Simulation summary

Ta2AsP [Imm2], +2.25% uniaxial strain along [100] | DFT (PBE) | volume: 16.9 Å³/atom
Li8HfO6 [R-3], (0001) plane strained biaxially by -1% | PET-OMat-S (machine-learned potential) | volume: 8.9 Å³/atom
zinc-blende InP | PBE+D3(BJ) | volume: 25.9 Å³/atom; vs experiment: volume = 25.03 Å³/atom (diffraction)
AgCuAu [I4mm], at 16 GPa | r2SCAN meta-GGA | volume: 14.1 Å³/atom
GaAl3PSbAs2 [Amm2] | GFN1-xTB (tight binding) | volume: 23.0 Å³/atom
Pb3Si3P8 [P-6] | PET-OMat-S (machine-learned potential) | volume: 26.9 Å³/atom
CaTl2Si2 [P4mm], (110) plane strained biaxially by +1% | DFT (PBEsol) | volume: 28.9 Å³/atom
Cd4Te3Se [P-43m] | PET-OMAD-S (machine-learned potential) | volume: 32.7 Å³/atom
face-centered cubic Pt | DFT (PBEsol) | volume: 15.0 Å³/atom; vs experiment: volume = 15.08 Å³/atom (diffraction)
TaNiGe [P4/nmm] | DFT (PBE) | volume: 15.8 Å³/atom
WTiCGe [R3m] | PET-MAD-S 1.6 (machine-learned potential) | volume: 13.4 Å³/atom
Ga6AlN7 [C2/m] | r²SCAN+rVV10 | volume: 9.2 Å³/atom
MgZnO2 [P3m1], (0001) plane strained biaxially by +1% | DFT-LDA | volume: 11.6 Å³/atom
Sn3Ge2Si [Cm] | LAK | volume: 29.8 Å³/atom
Li6S2HI [C2], (001) plane strained biaxially by -1.5% | DFT (PBEsol) | volume: 17.8 Å³/atom
W4SSe7 [P3m1], (0001) plane strained biaxially by +2% | PET-OMAD-S+D3(BJ) (machine-learned potential) | volume: 19.1 Å³/atom
A15 Zr3Au [Pm-3n] | r2SCAN meta-GGA | volume: 20.9 Å³/atom; vs experiment: volume = 20.64 Å³/atom (diffraction)
PbCd2SeTe2 [Cm] | SevenNet-0 (machine-learned potential) | volume: 37.2 Å³/atom
C54 TiSi2 [Fddd], at 12 GPa | r2SCAN meta-GGA | volume: 13.0 Å³/atom; vs experiment: TiSi2 (Fddd) at ambient pressure: volume = 14.14 Å³/atom (diffraction)
Pb6S3SeTe2 [C2/m], -0.5% biaxial strain in the (100) plane | PET-OMAD-S (machine-learned potential) | volume: 28.5 Å³/atom
ScAu2 [I4/mmm] | DFT-LDA | volume: 17.1 Å³/atom
BaCaTi2O6 [P4/mmm], +1% uniaxial strain along [110] | r2SCAN meta-GGA | volume: 12.2 Å³/atom
HfZrTi2O8 [P2], uniaxial [010] strain of +0.5% | r2SCAN meta-GGA | volume: 11.3 Å³/atom
Ce3TiO8 [C2/m] | MACE-MPA-0+D3(BJ) (machine-learned potential) | volume: 12.3 Å³/atom
CaCo4O8 [R-3m], uniaxial [0001] strain of +2% | PET-OMat-S (machine-learned potential) | volume: 11.9 Å³/atom
InGaN2 [P3m1] | PET-MAD-S 1.6 (machine-learned potential) | volume: 13.4 Å³/atom
FeCo2Mn [Pmmm] | PET-OMat-S (machine-learned potential) | volume: 10.6 Å³/atom
Mn2SeTe [P-6m2] | optB88-vdW | volume: 21.5 Å³/atom
cinnabar-type HgTe | PET-OMat-S (machine-learned potential) | volume: 33.8 Å³/atom; vs experiment: HgTe (F-43m): volume = 33.50 Å³/atom (diffraction)
Rb6Mn2O7 [P21/c] | PBE+U | volume: 21.5 Å³/atom
Ba2AlTaSe6 [P4/mmm] | SevenNet-0 (machine-learned potential) | volume: 27.4 Å³/atom
NaAgCl2 [P-3m1], (0001) plane strained biaxially by -1.5% | DFT-LDA | volume: 20.0 Å³/atom